Simulation summary

crystal, symmetry, case, functional, remark, average volume per atom [A^3/atom], observed
HfNbCu, P4/nmm, -, AM05, -, 16.6, -
LaNi2B2C, I4/mmm, -, HSE06, -, 11.5, -
NiSi2, Fm-3m, -, GFN1-xTB (tight binding), -, 15.0, volume = 13.17 Å³/atom (diffraction)
Sc2InAl, P4/mmm, -, PET-MAD-S 1.6 (machine-learned potential), -, 20.8, -
YBi2O4Br, P4/mmm, -, LDA, -, 16.7, volume = 17.10 Å³/atom (diffraction)
rock-salt TiN, -, (111) plane strained biaxially by -1.2%, MACE-MPA-0 (machine-learned potential), -, 9.4, unstrained TiN (Fm-3m): volume = 9.49 Å³/atom (diffraction)
AlGa5N6, R3, -, GAM, -, 11.9, -
Mg3Zr, P4/mmm, -, PBEsol, -, 21.8, -
PF3, Ama2, -, SCAN+rVV10, "doubtful: the pseudopotential, basis or grid may have caused an error", 15.7, -
Mg2HfZrN4, P2/m, -, PBEsol, -, 11.2, -
InB3P2As2, Cm, -, PET-OMAD-S (machine-learned potential), -, 15.5, -
Cd4HgTe5, R3m, -, r2SCAN, -, 35.3, -
SnHf3O8, Immm, -, PBEsol, -, 12.4, -
HfSn2S2Se4, P3m1, -, r²SCAN+rVV10, -, 24.8, -
Hf6TeSe3, Amm2, -, HSE06+D3(BJ), -, 20.7, -
CeCoIrGe2, I-4m2, -, PET-OMat-S (machine-learned potential), -, 17.5, -